First-principles data

- GePt₈Si₇ (space group Pm, #6), +1.2% equibiaxial strain in (001): SevenNet-0 (machine-learned potential) mean atomic volume 15.7 Å^3/atom
- Ge₂Si₂VW (space group P4/mmm, #123), -1% equibiaxial strain in (001): optB86b-vdW mean atomic volume 13.9 Å^3/atom
- thortveitite-type O₇Si₂Y₂: SevenNet-0 (machine-learned potential) mean atomic volume 13.4 Å^3/atom [experiment: volume = 12.91 Å³/atom (100 K, diffraction)]
- wurtzite ClLi: PET-MAD-S 1.6+D3(BJ) (machine-learned potential) mean atomic volume 20.0 Å^3/atom [experiment: ClLi (Fm-3m): volume = 17.00 Å³/atom (diffraction)]
- β-GaInO₃, -3% equibiaxial strain in (001): PET-OMat-S+D3(BJ) (machine-learned potential) mean atomic volume 12.1 Å^3/atom [experiment: unstrained GaInO3 (P63/mmc): volume = 11.42 Å³/atom (diffraction)]
- Al₃As₅Ga₃N (space group Pm, #6), -2.4% [001] uniaxial strain: PBEsol mean atomic volume 20.0 Å^3/atom
- Hf₃N₈V₅ (space group Pmm2, #25): PBEsol mean atomic volume 9.5 Å^3/atom
- B₃Co₄ (space group C2/c, #15), +3% [010] uniaxial strain: PET-OMat-S (machine-learned potential) mean atomic volume 8.4 Å^3/atom
- Ba₂O₆TiZr (space group Pmm2, #25), external pressure of 3 GPa: PBE mean atomic volume 14.0 Å^3/atom
- β-AgAlO₂, +2.4% equibiaxial strain in (010): WC mean atomic volume 12.9 Å^3/atom [experiment: unstrained AgAlO2 (Pna21): volume = 12.73 Å³/atom (diffraction)]
- CGePb₂ (space group P4̄m2, #115): PBE mean atomic volume 26.1 Å^3/atom
- C₂NbTa (space group R3̄m, #166): PBEsol mean atomic volume 11.0 Å^3/atom
- Ge₂Sc₂Te₅ (space group P3̄m1, #164): rev-vdW-DF2 mean atomic volume 28.5 Å^3/atom
- Au₂NaNi₂P₄ (space group P3̄m1, #164): PET-OMat-S (machine-learned potential) mean atomic volume 18.5 Å^3/atom
- HfTiSi2 (space group Pmn21), -1.5% biaxial strain in the (001) plane: PBE mean atomic volume 15.7 Å^3/atom
- O₆Pb₂TiZr (space group P4mm, #99), -1.5% equibiaxial strain in (001): PBE mean atomic volume 14.6 Å^3/atom
- MnCoAs4 (space group P2/m): SevenNet-0 (machine-learned potential) mean atomic volume 15.7 Å^3/atom
- Co₃Fe₂Ni₃ (space group P4mm, #99): PBE mean atomic volume 11.1 Å^3/atom
- Pt6ZnSn (space group P4/mmm): PET-OMat-S (machine-learned potential) mean atomic volume 15.9 Å^3/atom
- Co₃Pb₂S₂ (space group R3̄m, #166): AM05 mean atomic volume 16.3 Å^3/atom
- CdMgS₂ (space group P3m1, #156), +1% [11̄00] uniaxial strain: PET-OMat-S (machine-learned potential) mean atomic volume 24.7 Å^3/atom
- GeSi (space group P6̄m2, #187), -0.5% equibiaxial strain in (101̄0): r²SCAN mean atomic volume 21.1 Å^3/atom
- SSe₅TiZr₂ (space group Cm, #8), external pressure of 2 GPa: PBE+D3(BJ) mean atomic volume 21.6 Å^3/atom
- InGaN2 (space group R3m), -3.6% biaxial strain in the (0001) plane: PBE mean atomic volume 13.2 Å^3/atom
- IrO₂ (space group P4₂/mnm, #136): PBE mean atomic volume 11.0 Å^3/atom [experiment: volume = 10.68 Å³/atom (diffraction)]
- InN₄Y₃ (space group R3̄m, #166): LDA mean atomic volume 13.5 Å^3/atom
- Ti2PdAu (space group Pmm2): PET-MAD-S 1.6 (machine-learned potential) mean atomic volume 16.0 Å^3/atom
- Li₃Sb (space group Pm3̄m, #221): LDA mean atomic volume 17.2 Å^3/atom [experiment: Li3Sb (Fm-3m): volume = 17.75 Å³/atom (diffraction)]
- GeO₂ (space group P6₄22, #181): rigid-ion Morse (force field) mean atomic volume 17.1 Å^3/atom [experiment: GeO2 (P42/mnm): volume = 9.20 Å³/atom (diffraction)]
- SnGeSi2O8 (space group Cmm2), -2% uniaxial strain along [100]: PBE mean atomic volume 9.4 Å^3/atom
- zinc blende AgBr: RPBE+D3 mean atomic volume 31.8 Å^3/atom [experiment: AgBr (Fm-3m): volume = 24.04 Å³/atom (diffraction)]
- GeS₄Se₄Sn₂Zr (space group P3m1, #156): rev-vdW-DF2 mean atomic volume 23.7 Å^3/atom